Task: estimate the WC result for CsNaCuP (P21/m).
Answer: V/N 27.2 Å3/atom

Q: What does r2SCAN meta-GGA give for Pt (Fm-3m)?
A: The V/N is 15.3 Å3/atom.
In the lab, Pt (Fm-3m) shows a volume of 15.09 Å³/atom (diffraction).

Task: estimate the DFT (PBEsol) result for CsH2PO4 (Fdd2).
Answer: V/N 14.4 Å3/atom
Experiment gives CsH2PO4 (P21/m) a volume of 14.67 Å³/atom (diffraction).

Q: What does DFT (PBEsol) give for In2PSb (P-3m1)?
A: The V/N is 23.8 Å3/atom.